| compound | symmetry | system | theory | remark | calculated energy band gap [eV] | experimental value |
|---|---|---|---|---|---|---|
| CdGeInSe$_{4}$Tl | I222 | - | HSE06 hybrid DFT | - | 0.79 | - |
| Ag$_{2}$Al$_{5}$Ti | I4/mmm | - | HSE06 hybrid DFT | - | 0.00 | - |
| Au$_{3}$Cr | Pm$\bar{3}$m | +2% biaxial strain in the (001) plane, other dimensions held | HSE06 hybrid DFT | - | 0.00 | - |
| IrCr2SbO8 | Cmmm | -0.75% uniaxial strain along [001] | DFT (PBEsol) | - | 0.00 | - |
| Br$_{4}$ClInK$_{2}$ | I4mm | - | HSE06 hybrid DFT | - | 3.94 | - |
| HfMo3V2N6 | P3m1 | - | r2SCAN meta-GGA | - | 0.00 | - |
| Ge$_{4}$Ir$_{5}$RuTa$_{2}$ | I4/mmm | +2.4% biaxial strain in the (001) plane, other dimensions held | HSE06 hybrid DFT | - | 0.00 | - |
| ordered Ta$_{0.5}$Nb$_{0.5}$N | Imm2 | -2% biaxial strain in the (001) plane | vdW-DF2 | - | 0.34 | - |
| wurtzite MgSe | P6$_{3}$mc | -2.25% uniaxial strain along [1-100], other dimensions held | GW (G₀W₀@PBE) | - | 4.29 | unstrained MgSe (zinc blende, F-43m): band gap 4.05 eV (300 K) |
| HfCoGa2 | Cmcm | -1% biaxial strain in the (100) plane | PBEsol+DMFT | - | 0.00 | - |
| Co$_{3}$Fe$_{4}$Mn | Pmm2 | - | HSEsol | doubtful: it relaxed to a cell whose proportions differ from the given one's by over 8% | 0.00 | - |
| CaGaPbPt$_{2}$ | P4/nmm | -2.4% biaxial strain in the (001) plane, other dimensions held | r2SCAN meta-GGA | - | 0.00 | - |
| Ag$_{2}$GeMgS$_{2}$Se$_{2}$ | Fmm2 | - | HISS+SOC | - | 1.84 | - |
| Co$_{3}$FeSc$_{4}$ | P4/mmm | - | DFT-LDA | - | 0.00 | - |
| C$_{10}$H$_{8}$I$_{2}$N$_{2}$Pt | C2/c | - | HLE17 | - | 1.85 | - |
| Ni$_{3}$Ta$_{2}$ | P4/nmm | +1% biaxial strain in the (001) plane, other dimensions held | OFR2 | - | 0.00 | - |
| Co$_{2}$Ge$_{2}$U | P4/mmm | - | HSE06 hybrid DFT | - | 0.00 | Co2Ge2U (HT modification, P4/nmm): band gap 0 eV (a metal, no gap) |
| Mo$_{2}$S$_{2}$Se$_{2}$Te$_{2}$W | P3m1 | - | HISS | - | 0.00 | - |
| GeSe$_{2}$ | Fdd2 | - | revM06 | - | 4.24 | GeSe2 (amorphous): optical gap 2.25 eV |
| Cd$_{8}$Mg$_{2}$S$_{6}$Se$_{3}$Te | Pm | at 2 GPa | HSE06 hybrid DFT | - | 1.79 | - |
| AgGaHg$_{2}$SSe$_{3}$ | Cm | - | r2SCAN meta-GGA | - | 0.17 | - |
| AlBa$_{6}$PSb | P$\bar{6}$ | - | DFT (PBEsol) | - | 0.00 | - |
| InNb$_{3}$ | Pm$\bar{3}$n | +2% biaxial strain in the (001) plane, other dimensions held | MS0 | - | 0.00 | unstrained InNb3 (Pm-3n): band gap 0 eV (a metal, no gap) |
| AgGaS$_{2}$ | P3m1 | -3% uniaxial strain along [11-20] | HSE06 hybrid DFT | - | 1.64 | unstrained AgGaS2 (phase not stated): band gap 2.7 eV (direct) |